First-principles data

Formula  Space group  Case  observed  Theory  Remark  Result
ordered In0.2Ga0.8P  R3m, rhombohedral  -  -  PET-OMat-S (machine-learned potential)  -  shear modulus (Hill average) 43.65 GPa; Young's modulus (Hill average) 108.7 GPa; elastic constant C11 134.4 GPa; elastic constant C12 41.40 GPa; elastic constant C13 34.49 GPa; elastic constant C33 151.8 GPa
ScLuTa2O8  P2, monoclinic  -  -  DFT-r2SCAN  -  volume 12.1 Å³ per atom
ScAsSe2Te  -  two-dimensional crystal  -  DFT-PBEsol  -  calculated smallest direct gap 1.241 eV
ordered Mg0.75Zn0.25O  C2/m, monoclinic  -  -  DFT-PBEsol  -  calculated smallest direct gap 3.429 eV
15R-ZnS  -  -  volume 19.85 Å³/atom (15-layer polytype, diffraction)  Stillinger-Weber (force field)  -  volume 19.7 Å³ per atom
NbMo2  P-3m1, trigonal  +1.2% biaxial strain in the (0001) plane  -  PET-OMAD-S (machine-learned potential)  without LO-TO splitting  highest zone-center phonon 220 cm⁻¹
HfMoN2  P-6m2, hexagonal  +2% biaxial strain in the (0001) plane, other dimensions held  -  DFT-r2SCAN  -  lowest optical phonon at the zone centre (negative if imaginary) 78.41 cm⁻¹
karelianite (V2O3)  -  +1.5% biaxial strain in the (0001) plane  -  DFT-r2SCAN  -  magnetic moment 0.80 μB per atom